* HfVF6 in Fm-3m: LDA+U calculated band-gap energy 2.88 eV
* ε-Au3In: DFT-LDA D(E) averaged from about 0.2 eV below to about 0.2 eV above EF 0.312 states/eV per atom
* RuNi3Ge2 in P4mm: PET-OMat-S (machine-learned potential) elastic modulus C44 46.04 GPa, ν_VRH 0.425
* HfAuAl in F-43m: DFT-LDA calculated minimum direct band gap 0.653 eV
* MgZn5S4Te2 in Cm: DD-r2SCANH calculated minimum direct band gap 2.501 eV
* Mn5Al2 in C2/m, at p = 6 GPa: GGA-PBEsol mean atomic volume 10.8 Å3/atom
* 9R-ZnS in R3m: r2SCAN+D4 mean atomic volume 19.4 Å3/atom; vs lab value: ZnS (16-layer polytype, P63mc): volume 19.78 Å³/atom (diffraction)
* V2IrC in R-3m: PET-OMat-S (machine-learned potential) enthalpy of formation -0.56 eV per atom